DFT results

[PBE] SnCSe4 [C2/m]: density of states within about 0.4 eV of the Fermi level = 0.382 states/eV per atom
[PBE] CaF₂ (calcium difluoride) [Fm3̄m, no. 225], -1% biaxial strain in the (001) plane: density = 3.139 g/cm³, mean distance to the nearest neighbour = 2.376 Å, shortest distance from Ca to its first shell of neighbours = 2.376 Å, longest distance from Ca to its first shell of neighbours = 2.376 Å, strain normal to the (001) plane = 0.535 %; vs experiment: unstrained CaF2 (Fm-3m): density = 3.18 g/cm³ (natural)
[PBE] cubic BaTiO3 [Pm-3m] (remark: doubtful: it includes the strain energy of another functional's geometry): energy relative to the R3m structure = 10.91 meV/atom
[LDA] ScYN₂ [C2/m, no. 12]: formation energy = -2.14 eV per atom
[EDIP (force field)] 2H-carborundum, -1.5% uniaxial strain along [11-20], other dimensions held (remark: without LO-TO splitting): highest zone-center phonon = 1104 cm⁻¹; vs experiment: unstrained SiC (3-layer polytype, F-43m): highest zone-centre phonon = 795 cm⁻¹ (Raman)
[PBE] Y₂La₂N₃F₃ [Pm, no. 6]: electron effective mass = 0.59 electron masses
[PBEsol] L10 FePd [P4/mmm], at 2.5 GPa: density of states within about 0.2 eV of the Fermi level = 0.617 states/eV per atom, mean Fermi velocity = 4.742 10⁵ m/s, spin polarisation near the Fermi level = -57.22 %, largest spin moment on one atom = 2.852 μB; vs experiment: FePd (P4/mmm) at ambient pressure: ordered moment = 3.01 μB (for Fe, extrapolated from room temperature to 0 K, by neutron diffraction)
[PBE] BaSnTi2O6 [I4mm]: hole mass (harmonic mean over directions) = 1.242 m_e
[PBE] Ga₃TeSeS, nanosheet, +3% biaxial strain in its plane: electron affinity = 4.16 eV
[PBEsol] ordered WSe₀.₅Te₁.₅, nanosheet, -0.75% biaxial strain in its plane (remark: doubtful): work function = 4.41 eV
[PBE] orthorhombic VYO₃: volume = 11.3 Å³ per atom; vs experiment: volume = 11.14 Å³/atom (diffraction)
[LDA] diamond-cubic elemental tin, at 1.5 GPa: volume = 32.8 Å³ per atom; vs experiment: Sn (Fd-3m) at ambient pressure: volume = 34.19 Å³/atom (diffraction)
[PBEsol] SnTlCd₂Ti₁₂ [P6̄m2, no. 187]: lowest optical phonon at the zone centre (negative if imaginary) = 70.77 cm⁻¹
[MACE-MPA-0 (machine-learned potential)] Mg3ZnO4 [R-3m], +1% uniaxial strain along [11-20]: volume = 9.8 Å³ per atom
[MACE-MPA-0 (machine-learned potential)] Ta4Ru2N3 [C2/m], -0.75% biaxial strain in the (001) plane: energy relative to the unstrained cell = 1.498 meV/atom, mean in-plane stress, positive in tension = -2.531 GPa
[PBEsol] ZrHfGe₂O₈ [I4̄, no. 82], +0.75% biaxial strain in the (100) plane (remark: doubtful): electron effective mass = 0.82 electron masses